At the PBE level, rock-salt lutetium monosulfide (space group Fm-3m) shows a DOS near EF (about ±0.2 eV) of 0.428 states/eV per atom, an average electron speed at the Fermi level of 8.988 10⁵ m/s, a modulus of rigidity (Hill average) of 44.06 GPa, a modulus of elasticity (Hill average) of 116.2 GPa, a C11 of 263.1 GPa and a C12 of 28.64 GPa.

According to SevenNet-0 (machine-learned potential), CaMnIrP2 (space group I-4m2) has a C44 of 44.96 GPa.

According to r²SCAN, CaTa2O6 (space group Fm-3m) has a bulk modulus of 223 GPa.

According to PBEsol, Zr4Hf3N7 (space group C2/m) has a density of 10.21 g/cm3, an average nearest-neighbor distance ⟨dNN⟩ of 2.242 angstrom, a cell length a of 13.95 angstrom, a cell length b of 3.199 angstrom, a unit cell dimension c of 7.853 angstrom and a conventional-cell β of 112.1 degrees.

According to PBEsol, HgZnSeTe (space group P2) (-1.5% biaxial strain in the (001) plane) has a longest Zn bond length in the first coordination shell of 2.782 angstrom and a lattice strain Δd/d0 of the (001) planes of 1.431 %.

At the PBE level, SrPbS3 (space group R3m) shows a theoretical electronic band gap of 0.00 eV.

According to LDA, Sc2SeTe2 (space group R3m) has a lowest Γ-point phonon frequency excluding acoustic modes (imaginary reported as negative) of 61.43 cm^-1.

At the PBE level, MgCoO2 (space group R3m) (remark: not the ground state) shows a mean atomic volume of 11.9 A^3/atom.

At the PBEsol level, WZ gallium arsenide shows a lowest Γ-point phonon frequency excluding acoustic modes (imaginary reported as negative) of 56.74 cm^-1.

At the PET-OMat-S (machine-learned potential) level, wurtzite aluminum antimonide (space group P6_3mc) (-2.25% uniaxial strain along [0001], other dimensions held) shows a lowest Γ-point phonon frequency excluding acoustic modes (imaginary reported as negative) of 44.76 cm^-1.

According to MACE-MPA-0 (machine-learned potential), Mn2SnTiO6 (space group R3) has a C44 of 60.86 GPa, a Poisson's ratio (Voigt–Reuss–Hill average) of 0.325, a longitudinal wave speed cL in a polycrystal of 6.924 km s⁻¹, a transverse sound velocity vt of the polycrystalline aggregate of 3.525 km s⁻¹ and a θD from the mean sound velocity of 515.0 K.

As measured, Ge0.8Si0.2 (diamond, random alloy, Fd-3m) has a band gap of 0.85 eV (300 K). At the HSEsol level, Ge4Si (space group I-4m2) (remark: doubtful: the step to a band edge, which was taken from another method's bands, may not hold here) shows a theoretical electronic band gap of 0.86 eV.